Simulation summary

formula & space group & lab value & method & result \\
\hline
Fe₈Zn & I4/mmm & - & r²SCAN, with independent particles & imaginary part of the film's refractive index at 193 nm 1.27; thin-film refractive index (n) at λ = 193 nm 1.24; film thickness required to reach an optical density of 3 at 193 nm 87 nm \\
Bi₂WO₆ & Aea2 & Bi2WO6 (Pca21): formation enthalpy = -1441 kJ/mol, or -1.659 eV/atom (oxide-melt solution calorimetry) & HSEsol & heat of formation -1.71 eV atom⁻¹ \\